Simulation summary

[LDA] hexagonal close-packed titanium: lowest zone-center optical phonon frequency (negative if imaginary) = 111.8 1/cm
[MACE-MPA-0 (machine-learned potential)] Ta2NbWC2 (P3m1): lowest zone-center optical phonon frequency (negative if imaginary) = 50.45 1/cm
[PBEsol] cubic RuNiMgGa (F-43m): lowest zone-center optical phonon frequency (negative if imaginary) = 186.4 1/cm, EPC constant λ = 0.121, electron MFP at 300 K = 20.10 nm
[PBEsol] MgYPtGe2 (I-4m2): lowest zone-center optical phonon frequency (negative if imaginary) = 81.44 1/cm
[r²SCAN] rhombohedral KYSeTe (R3m): lowest zone-center optical phonon frequency (negative if imaginary) = 97.85 1/cm, lattice thermal conductivity (κ_xx + κ_yy + κ_zz)/3 at 300 K = 3.369 W/mK, lattice thermal conductivity perpendicular to the c axis at 300 K = 4.109 W/mK, κ_L,c(300 K) = 1.887 W/mK, average lattice thermal conductivity of the isotopically pure crystal at 300 K = 3.445 W/mK
[HSE06] tetragonal Hf4CuZn (P4/mmm): lowest zone-center optical phonon frequency (negative if imaginary) = 63.63 1/cm
[HSE06] Rh3PtAl4 (Pmmm): lowest zone-center optical phonon frequency (negative if imaginary) = 96.92 1/cm
[rVV10] trigonal Ge3S4Se2 (P3m1): lowest zone-center optical phonon frequency (negative if imaginary) = 21.61 1/cm
[r2SCAN+D3(BJ)] monoclinic indium monotelluride (C2/m), in the InSe lattice: lowest zone-center optical phonon frequency (negative if imaginary) = 20.48 1/cm
[PBEsol] tetragonal LiHg2AlSe4 (I-4), (110)-plane biaxial strain: +3%, cell clamped out of plane: lowest zone-center optical phonon frequency (negative if imaginary) = 29.77 1/cm
[PET-OMAD-S+D3(BJ) (machine-learned potential)] trigonal CsKRb2Te2 (P-3m1): lowest zone-center optical phonon frequency (negative if imaginary) = 49.81 1/cm
[LDA] fct CoPt: lowest zone-center optical phonon frequency (negative if imaginary) = 169.0 1/cm
[r²SCAN] hexagonal CuCNS (P63mc), +0.5% (10-10) biaxial strain: lowest zone-center optical phonon frequency (negative if imaginary) = 29.09 1/cm, average ε_∞ = 4.577, polarization-averaged long-wavelength refractive index = 2.139
[HSE06] MoSi2-type Au2Al (I4/mmm): lowest zone-center optical phonon frequency (negative if imaginary) = 87.04 1/cm
[PBEsol] hexagonal molybdenum phosphide (P63/mmc): lowest zone-center optical phonon frequency (negative if imaginary) = 122.5 1/cm
[PBEsol] monoclinic CdAu2Sn (Pm): lowest zone-center optical phonon frequency (negative if imaginary) = 39.63 1/cm
[PBEsol] trigonal Ga3N2As (P3m1), -2% (10-10) biaxial strain: lowest zone-center optical phonon frequency (negative if imaginary) = 32.04 1/cm
[HISS] CaMnF6 (R-3), +1% biaxial strain in the (0001) plane: lowest zone-center optical phonon frequency (negative if imaginary) = 43.68 1/cm
[PBEsol] monoclinic La4Se3SCl4 (Pm), -1.2% (001) biaxial strain: lowest zone-center optical phonon frequency (negative if imaginary) = 64.31 1/cm
[rev-vdW-DF2] 2H-tungsten diselenide: lowest zone-center optical phonon frequency (negative if imaginary) = 22.32 1/cm, lattice thermal conductivity (κ_xx + κ_yy + κ_zz)/3 at 300 K = 34.45 W/mK, lattice thermal conductivity perpendicular to the c axis at 300 K = 50.45 W/mK, κ_L,c(300 K) = 2.439 W/mK, average lattice thermal conductivity of the isotopically pure crystal at 300 K = 36.95 W/mK [experiment: thermal conductivity = 2.2 W/(m K) (along c, 295 K, time-domain thermoreflectance), thermal conductivity = 40 W/(m K) (in the basal plane, 295 K, time-domain thermoreflectance), thermal conductivity = 2.45 W/(m K) (along c, 295 K, time-domain thermoreflectance)]
[HSE06] SrAlGaB2O7 (R3), +1.5% biaxial strain in the (0001) plane: lowest zone-center optical phonon frequency (negative if imaginary) = 44.82 1/cm
[r²SCAN] monoclinic VZn5 (P2/m), in the ZrZn5 lattice: lowest zone-center optical phonon frequency (negative if imaginary) = 91.78 1/cm
[MACE-MPA-0 (machine-learned potential)] orthorhombic TaRu5 (Cmmm): lowest zone-center optical phonon frequency (negative if imaginary) = 81.55 1/cm
[PET-MAD-S 1.6+D3(BJ) (machine-learned potential)] tetragonal AgCd2AlTe4 (I-42m), under 1.5 GPa pressure: lowest zone-center optical phonon frequency (negative if imaginary) = 24.38 1/cm
[PBEsol] trigonal TiNi2P2 (P-3m1): lowest zone-center optical phonon frequency (negative if imaginary) = 154.6 1/cm, ρ_ph(300 K) in the ab plane = 22.88 μΩ·cm, phonon resistivity ρ_ph parallel to c at T = 300 K = 18.64 μΩ·cm, EPC constant λ = 0.500, electron MFP at 300 K = 3.888 nm
[HSE06] hexagonal W3Te4 (P63/m), +3% uniaxial strain parallel to [1-100]: lowest zone-center optical phonon frequency (negative if imaginary) = 38.79 1/cm
[HSE06] Si7C (Amm2): lowest zone-center optical phonon frequency (negative if imaginary) = 97.33 1/cm
[LDA] tetragonal ScRhIr2 (P4/mmm): lowest zone-center optical phonon frequency (negative if imaginary) = 129.5 1/cm
[MACE-MPA-0 (machine-learned potential)] cubic ZrVRu2 (Fm-3m): lowest zone-center optical phonon frequency (negative if imaginary) = 116.2 1/cm
[PBEsol] orthorhombic ZnGa2SnN4 (Pmm2): lowest zone-center optical phonon frequency (negative if imaginary) = 113.1 1/cm
[SOGGA] tetragonal ordered W0.5Mo0.5Pt (P4/mmm), in the WMoRh2 lattice: lowest zone-center optical phonon frequency (negative if imaginary) = 112.5 1/cm
[r²SCAN] trigonal Rb6OPo2 (P-3m1): lowest zone-center optical phonon frequency (negative if imaginary) = 30.34 1/cm, average ε_∞ = 4.054, polarization-averaged long-wavelength refractive index = 2.014